Computed values

| Formula | Space group | System | Functional | Remark | Result | experimental value |
|---|---|---|---|---|---|---|
| L12 NbRu3 | Pm-3m | Mn-on-Nb substitution (Mn_Nb), sublattice concentration 1/8 | HSE06 | doubtful | net spin moment of the cell 0.331 μB | - |
| FeSi-type RuSi | - | - | HSE06 | - | calculated widest gap near the Fermi level 0.784 eV; calculated gap between filled and empty levels 0.784 eV | band gap = 0.26 eV (electrical transport) |
| tetragonal Pd5BiAs (palladium bismuth arsenide) | P4/mmm | neutral As-on-Bi antisite (As_Bi), 28-site supercell | v2-sregTM | - | density of states within about 0.4 eV of the Fermi level 0.534 states/eV per atom | - |
| orthorhombic BaLu2NiO5 (barium lutetium nickel oxide) | Immm | - | PBEsol+SOC | - | net magnetic moment 0.15 μB per atom | - |
| orthorhombic HfTi7N8 (hafnium titanium nitride) | Cmmm | neutral native N interstitial (N_i), 32-site supercell | r²SCAN+SOC | - | density of states within about 0.4 eV of the Fermi level 0.375 states/eV per atom | - |
| hexagonal Mg-Ag-Zn compound MgAgZn | P-6m2 | Cd-on-Zn substitution (Cd_Zn), sublattice concentration 1/12 | BEEF-vdW | doubtful: it includes the strain energy of another functional's geometry | substitution energy 0.17 eV | - |
| hexagonal SiO2 | P6_322 | - | DD-r²SCANH | - | calculated widest gap near the Fermi level 10.32 eV; calculated gap between filled and empty levels 10.32 eV | SiO2 (phase not stated): band gap = 9.0 eV (indirect) |
| tetragonal B4P3Sb | I-42m | - | GFN1-xTB (tight binding) | - | hole mass (harmonic mean over directions) 0.220 m_e | - |
| tetragonal La4InTe3 (lanthanum indium telluride) | I4/mmm | (100) slab, film thickness 6.4 Å | r²SCAN | - | density of states within about 0.2 eV of the Fermi level 0.529 states/eV per atom | - |
| D019 Ti3Sn | P63/mmc | Cd substituting for Sn, 1 in 6 | GGA-PBEsol | - | substitution energy 1.38 eV | - |
| Zn2SiO4-V | Imma | Ga-on-Si substitution (Ga_Si), sublattice concentration 1/4 | GGA-PBEsol | doubtful | net spin moment of the cell 0.495 μB; largest spin moment on one atom 0.076 μB | - |
| rhombohedral Ti-V-Cu compound Ti2V3Cu | R-3m | - | HSE06 | - | volume 14.2 Å³ per atom | - |